C8Ta7Ti (space group Pmmm), substitutional W impurity at the Ta site (site 3 of 4), doped with 7.14% tungsten
functional: DFT-PBE
a-axis lattice constant: 3.152 Å
unit-cell parameter b: 4.456 Å
length of lattice vector c: 12.60 Å
average nearest-neighbor distance at the 6-coordinate dopant site: 2.225 Å
volume change per atom: -0.435 %

Ba2CaWO6 (space group I4/m), neutral O vacancy (6-fold site), 30-atom cell, from the pure elements
functional: DFT-PBE
remark: doubtful: it includes the strain energy of another functional's geometry
energy of formation: 6.2 eV

CdHgS2 (space group R3m), (11-20) surface, 6.3 Å film
functional: DFT-HSE06
calculated energy band gap: 2.2 eV

MoSTe (space group R3m), sheet, 5 layers
functional: PBE+D3(BJ)
energy of cleavage: 0.9 J m⁻²

NbO4Sc (space group Pmn2_1), (1 0 0) surface plane, film thickness 10.2 Å
functional: DFT-PBE
remark: doubtful: it includes the strain energy of another functional's geometry
surface energy: 0.8 J m⁻²

AlN4Sc3 (space group Pm-3m)
functional: optB88-vdW
calculated largest E_g near the Fermi energy: 0.458 eV
calculated HOMO-LUMO energy gap ΔE_HL: 0.458 eV

HfO6Pb2Ti (space group P4/mmm)
functional: MACE-MPA-0 (machine-learned potential)
average volume per atom: 13 Å³/atom

C2CrMo (space group P-3m1), (10-10) surface plane, film thickness 9.7 Å
functional: DFT-PBE
remark: doubtful
calculated energy band gap: 0.0 eV

CsCl-type AlRu, neutral H interstitial defect, 32-atom supercell
functional: DFT-PBE
density of states within about 0.4 eV of the Fermi energy: 0.679 states/eV per atom

InSb (space group Pmmn), (0 1 0) surface plane, film thickness 12.0 Å
functional: DFT-PBE
remark: doubtful
density of states within about 0.2 eV of the Fermi energy: 0.356 states/eV per atom

O2SrZn (space group Pnma), (0 0 1) surface plane, film thickness 16.9 Å
functional: vdW-DF-C09
calculated energy band gap: 2.0 eV
observed: O2SrZn (Pnma): band gap = 3.95 eV (nanostructure, optical absorption edge)

CdSnO3 (space group C2/m), neutral O vacancy (next to 1 Cd and 2 Sn), 30-atom cell, from the pure elements
functional: DFT-PBE
energy of formation: 3.3 eV

Cd2MgS2Se (space group P3m1), (11-20) surface plane, film thickness 4.2 Å
functional: HSE06@PBE
ionization potential: 6.8 eV

Ge2NiPd2PtSi2 (space group Pm)
functional: PET-OMat-S (machine-learned potential)
isotropic shear modulus μ (Hill approximation): 51.82 GPa
Hill-averaged Young's modulus: 138.3 GPa
maximum zone-centre phonon frequency ω_max of the modelled cell: 344.9 1/cm
enthalpy of mixing ΔH_mix from the Pm end members PtPd2NiGe4 and PtPd2NiSi4: 9.137 meV per atom

BiCuSeO (space group P4/nmm), (100) surface, 4.0 Å film
functional: DFT-PBE
surface energy: 0.3 J m⁻²

orthorhombic GeSe
functional: rev-vdW-DF2
E_form: -0.2 eV atom⁻¹
observed: formation enthalpy = -50.3 kJ/mol (298.15 K, fluorine combustion calorimetry)